Simulation summary

KLi3TiS4 (potassium lithium titanium sulfide) (space group P-43m) by DFT (PBEsol) -> energy of formation -1.4 eV per atom
SrCaAuSb (strontium calcium gold antimonide) (space group F-43m) by DFT (PBEsol) -> bulk modulus 47 GPa
Ca2Y6Ga3Si (calcium yttrium gallium silicide) (space group I4mm) by DFT (PBEsol) -> energy of formation -0.4 eV per atom
La-Au-Sn compound LaAuSn (space group P6_3mc), (0001) biaxial strain, ε = +2% by DFT (PBEsol) -> volume 26 Å³ per atom
LaInTe2 (space group R3m) by DFT (LDA) -> lowest optical phonon at the zone centre (negative if imaginary) 56.05 cm⁻¹
Mg3AlGaSe6 (space group R3m), +3% uniaxial strain along [1-100] by r2SCAN+D3(BJ) -> mean transverse strain -0.968 %
ordered PbMgS1.5Se0.5 (space group Pmm2) by PET-MAD-S 1.6 (machine-learned potential) -> volume 29 Å³ per atom
NbRuC (space group P3m1) by DFT (PBEsol) -> resistivity times mean free path, ρλ (mean over directions) 8.045 10⁻¹⁶ Ω m², resistivity times mean free path, ρλ (in the basal plane) 9.563 10⁻¹⁶ Ω m², resistivity times mean free path, ρλ (along c) 6.106 10⁻¹⁶ Ω m², Poisson's ratio (Hill average) 0.381, longitudinal speed of sound in a polycrystal 6.018 km/s, transverse speed of sound in a polycrystal 2.643 km/s
NbWSiC3 (space group P3m1) by DFT (r2SCAN) -> lattice constant a 3.185 Å, lattice constant c 8.471 Å, density 7.604 g/cm³, mean distance to the nearest neighbour 1.978 Å
Al5NP3Sb (space group Cm) by vdW-DF-C09 -> density of states within about 0.4 eV of the Fermi level 0.089 states/eV per atom
EuSc2O4I (space group P4/mmm) by LDA+U -> largest spin moment on one atom 5.955 μB
CoGe (cobalt germanide) (space group Pnma), (010) biaxial strain, ε = -3% by PET-OMAD-S (machine-learned potential) -> energy relative to the unstrained cell 6.908 meV/atom, mean in-plane stress, positive in tension -2.517 GPa
2H-AgAlO2 by hybrid DFT (HSE06) -> calculated band gap 2.9 eV [experiment: AgAlO2 (Pna21): optical gap = 2.95 eV (at an unstated temperature, on a powder)]
Rh2AlSi2 (rhodium aluminum silicide) (space group P-3m1) by DFT (PBEsol) -> energy of formation -0.7 eV per atom
Zr3IrCuNiAl3 (space group P-6) by hybrid DFT (HSE06) -> volume 17 Å³ per atom
Zr-Ta-Nb compound ZrTa2Nb2 (space group C2/m) by hybrid DFT (HSE06) -> lowest optical phonon at the zone centre (negative if imaginary) 37.48 cm⁻¹
Ru4Al3Ge (ruthenium aluminum germanide) (space group P4/mmm) by hybrid DFT (HSE06) -> volume 13 Å³ per atom
Rb2TaSBr5 (space group I4mm), on the lattice of Cs2TaSBr5 by DFT (r2SCAN) -> mean electronic relative permittivity 3.239, long-wavelength refractive index (mean over directions) 1.800, birefringence (extraordinary less ordinary index) 0.003
Na3InP2 (sodium indium phosphide) (space group Ibam) by DSH -> calculated band gap 1.8 eV [experiment: Na3InP2 (P21/c): band gap = 1.37 eV (powder, UV-Vis reflectance)]
AlIn2BNP3 (space group Cm) by DFT (LDA) (remark: doubtful: it includes the strain energy of another functional's geometry) -> energy of formation -0.2 eV per atom
monoclinic Cu2SiS3 (space group Cc) by MACE-MPA-0 (machine-learned potential) (remark: without LO-TO splitting) -> top optical phonon 510 cm⁻¹
GaBPSb (space group I212121) by r2SCAN+SOC (remark: doubtful: the gap is so narrow that the bands may be inverted) -> hole mass (harmonic mean over directions) 0.188 m_e
WB2 (tungsten boride) (space group R-3m) by DFT (r2SCAN) -> lowest optical phonon at the zone centre (negative if imaginary) 139.1 cm⁻¹
Y-Cu-Ga compound Y2Cu2Ga (space group Cmmm) by TM (remark: doubtful: it includes the strain energy of another functional's geometry) -> energy of formation -0.4 eV per atom
TiGaB (titanium gallium boride) (space group P-6m2), (0001) biaxial strain, ε = +1% by optB88-vdW (remark: without LO-TO splitting) -> top optical phonon 589 cm⁻¹
CsCl-type MnPd, [110], [001] shear strain component = +3.6% by DFT (r2SCAN) (remark: not the ground state; doubtful) -> mean Fermi velocity 5.529 10⁵ m/s
Ca-In-Zn compound CaIn2Zn3 (space group P4/mmm) by rMS-RPBEl (remark: doubtful) -> density of states within about 0.4 eV of the Fermi level 0.356 states/eV per atom
Ca-Y-Ir compound CaYIr4 (space group F-43m) by DFT (LDA) (remark: doubtful: it includes the strain energy of another functional's geometry) -> energy of formation -0.6 eV per atom
wurtzite CdTe (space group P63mc), +1% biaxial strain in the (11-20) plane by DFT (r2SCAN) -> energy relative to the unstrained cell 1.349 meV/atom, mean in-plane stress, positive in tension 0.617 GPa
Cu6SnWSe4S4 (space group Imm2), (010) biaxial strain, ε = +1.6% by hybrid DFT (HSE06) -> longest distance from W to its first shell of neighbours 2.865 Å, strain normal to the (010) plane -1.309 %
InGa2Sn (space group P4/mmm) by hybrid DFT (HSE06) -> volume 23 Å³ per atom
Nb4ZnC2P (space group P-6m2) by hybrid DFT (HSE06) -> density of states within about 0.2 eV of the Fermi level 0.240 states/eV per atom